Calculated properties

compound, space group, system, lab value, method, volume [Å³/atom]
GaAl5As6, "Pmm2, orthorhombic", "biaxial ε∥ = +2.4%, (001) plane", -, LDA, 22.9
Na4Y2ScInTe8, "C2/m, monoclinic", -, -, r2SCAN, 30.8
Sc2CrMnCSi2, "Cm, monoclinic", "ordering with Cm symmetry, 100% of pairs unlike", -, MACE-MPA-0 (machine-learned potential), 14.2
CuZnO2, "P3m1, trigonal", -2% strain applied along the [1-100] axis, -, r2SCAN, 11.5
orthorhombic FeS2, -, +2.4% strain applied along the [010] axis, unstrained FeS2 (Pnnm): volume 13.61 Å³/atom (diffraction), PET-OMAD-S+D3(BJ) (machine-learned potential), 12.9
C4H8I4Sn, "P-421c, tetragonal", "biaxial ε∥ = +1.5%, (110) plane", "unstrained C4H8I4Sn (P-421c): volume 19.25 Å³/atom (298 K, diffraction)", r2SCAN+D3(BJ)-ATM, 19.2
In4GaN5, "I-4, tetragonal", -, -, PET-OMat-S (machine-learned potential), 15.1
Pb2SnSTe2, "I4/mmm, tetragonal", pressurized to 1.5 GPa, -, r2SCAN, 30.8
FeCo2Sn, P4/mmm, +0.8% biaxial strain in the (001) plane, -, MACE-MPA-0 (machine-learned potential), 13.4
Pb6S5Se, C2/m, +0.8% uniaxial strain along [100], -, SevenNet-l3i5 (machine-learned potential), 27.7
Pt2PdMn3, "P3m1, trigonal", nonmagnetic calculation, -, PBEsol, 12.8
YPd5Se, P4/mmm, -, -, r2SCAN, 17.3